## zinc-blende CdS [F-43m], +2.4% biaxial strain in the (001) plane
Stillinger-Weber (force field) results
energy relative to the unstrained cell: 10.14 meV/atom
mean in-plane stress, positive in tension: 2.639 GPa

## AlBNP [No. 156]
DFT (PBE) results
volume: 11.6 Å³ per atom

## zinc blende AlN
DFT (PBEsol) results
volume: 10.5 Å³ per atom
lab value: AlN (P63mc): volume 10.43 Å³/atom (diffraction)

## RuSi [No. 194]
r2SCAN meta-GGA results
formation energy: -0.40 eV per atom
lab value: RuSi (phase not stated): formation enthalpy -84.098 kJ/mol

## Ga2Al2P3As [No. 156]
LAK results
calculated smallest direct gap: 2.185 eV

## Mo2TaWN2 [No. 99]
PET-OMat-S (machine-learned potential) results
volume: 12.3 Å³ per atom

## hcp Zn [P63/mmc], +2.4% uniaxial strain along [11-20]
MACE-MPA-0 (machine-learned potential) results
volume: 15.2 Å³ per atom
lab value: unstrained Zn (P63/mmc): volume 15.21 Å³/atom (diffraction)

## cubic diamond (C), -0.8% (001) biaxial strain
WC results
volume: 5.7 Å³ per atom
lab value: unstrained C (Fd-3m): volume 5.67 Å³/atom (303 K, diffraction)

## NbC [No. 194], lattice fixed to that of NbN
PET-MAD-S 1.6 (machine-learned potential) results
shear modulus (Hill average): 234.1 GPa
Young's modulus (Hill average): 564.3 GPa
elastic constant C11: 651.8 GPa
elastic constant C12: 273.7 GPa
elastic constant C13: 13.69 GPa
elastic constant C33: 969.4 GPa
lab value: unstrained NbC (B1, Fm-3m): shear modulus 188 GPa (300 K); unstrained NbC (Fm-3m): Young's modulus 580 GPa

## Rb2PtC2 [No. 164], +3% (0001) biaxial strain
DFT (PBEsol) results
lattice constant a: 5.511 Å
lattice constant c: 5.181 Å
density: 4.753 g/cm³
mean distance to the nearest neighbour: 2.193 Å
shortest distance from Pt to its first shell of neighbours: 1.951 Å
longest distance from Pt to its first shell of neighbours: 1.951 Å
lab value: unstrained Rb2PtC2 (P-3m1): a = 5.369, c = 5.224 Å (diffraction)

## TaNbC2 [P-6m2]
DFT (PBE) results
volume: 13.2 Å³ per atom

## MgZn2Se3 [I-4m2]
DFT (PBEsol) results
hole mass (harmonic mean over directions): 0.301 m_e
shear modulus (Hill average): 22.48 GPa
Young's modulus (Hill average): 59.81 GPa
elastic constant C11: 97.14 GPa
elastic constant C12: 29.35 GPa

## Mo3Ni [Pm-3m]
DFT (PBE) results
density of states within about 0.2 eV of the Fermi level: 0.850 states/eV per atom
mean Fermi velocity: 5.210 10⁵ m/s
shear modulus (Hill average): 78.46 GPa
Young's modulus (Hill average): 212.4 GPa
elastic constant C11: 288.6 GPa
elastic constant C12: 218.9 GPa

## CaF2 [No. 225], +1% (111) biaxial strain
DFT (PBEsol) results
remark: without LO-TO splitting
highest zone-center phonon frequency: 317 cm⁻¹
lab value: unstrained CaF2 (fluorite, Fm-3m): highest zone-centre phonon 323 cm⁻¹ (single crystal, 300 K, Raman spectroscopy)

## PbSi3O8 [No. 71]
DFT (PBEsol) results
bulk modulus: 230 GPa

## ScCl3 [No. 221]
HSE03 results
calculated band gap: 3.85 eV

## rock-salt ScSb [Fm-3m], at 1.5 GPa
DFT (PBEsol) results
volume: 24.0 Å³ per atom
lab value: ScSb (Fm-3m) at ambient pressure: volume 25.14 Å³/atom (diffraction)

## SrCdGe [No. 187]
PET-OMat-S (machine-learned potential) results
volume: 28.3 Å³ per atom

## zinc blende BN, uniaxially strained by +2.4% along [110], zero transverse strain
DFT-LDA results
hole mass (harmonic mean over directions): 0.581 m_e
energy relative to the unstrained cell: 9.561 meV/atom
uniaxial stress, positive in tension: 21.61 GPa

## TaMo3 [Pm-3m]
r2SCAN meta-GGA results
volume: 16.6 Å³ per atom

## TiNbMoAl [No. 216]
r2SCAN meta-GGA results
mean Fermi velocity: 2.172 10⁵ m/s
shear modulus (Hill average): 56.82 GPa
Young's modulus (Hill average): 153.7 GPa
elastic constant C11: 222.1 GPa
elastic constant C12: 149.1 GPa
elastic constant C44: 76.47 GPa

## rhombohedral GeTe, +1% (0001) biaxial strain
GLLB-SC results
calculated smallest direct gap: 1.159 eV

## calcite-type ScBO3
vdW-DF-cx results
remark: doubtful
hole mass (harmonic mean over directions): 1.701 m_e

## TiVB2 [No. 123], lattice fixed to that of TiVC2
DFT (PBEsol) results
lowest optical phonon at the zone centre (negative if imaginary): 257.4 cm⁻¹
resistivity from phonons at 300 K (in the basal plane): 5.032 μΩ cm
resistivity from phonons at 300 K (along c): 5.033 μΩ cm
electron-phonon coupling constant λ: 0.267
electrons' mean free path at 300 K: 17.11 nm